Task: estimate the PBEsol result for silver hexathiohypodiphosphate (No. 44).
Answer: cell volume per atom 20.6 Å3/atom
Measurements on Ag2PS3 (P212121) find a volume of 20.21 Å³/atom (diffraction).